DFT results

dineodymium tritelluride in Pnma; PBE0; volume per atom 33 Å³/atom [measured: volume = 31.72 Å³/atom (153 K, diffraction)]
AsSeI in P2₁/c, using the r2SCAN-rVV10 relaxed structure; LC-ωPBE; calculated energy band gap 6.6 eV